In₂GaP₂As (P3m1, No. 156) / r2SCAN / single-crystal elastic constant C33 141.4 GPa / single-crystal elastic constant C44 31.84 GPa / Hill-averaged Poisson ratio 0.273 / Vickers hardness HV from an empirical formula 5.541 GPa / polycrystalline longitudinal sound velocity 4.911 km s⁻¹ / polycrystalline shear wave velocity 2.743 km s⁻¹
gray tin (Sn), -0.5% biaxial strain in the (001) plane / GFN1-xTB (tight binding) / E_strained − E_unstrained 0.312 meV/atom / average of the two in-plane principal stresses (tension taken as positive) -0.290 GPa
SrIrCd₄ (Pmma, No. 51), -1.5% biaxial strain in the (001) plane / PBEsol / d_max from Cd to its first coordination shell 3.460 Å / lattice strain perpendicular to the (001) planes 1.683 %
Ta₂O₅ (Cmmm, No. 65) / HSE06 / calculated direct gap Eg,dir 4.165 eV [experiment: Ta2O5 (Amm2): band gap 4.0 eV (powder, diffuse reflectance)]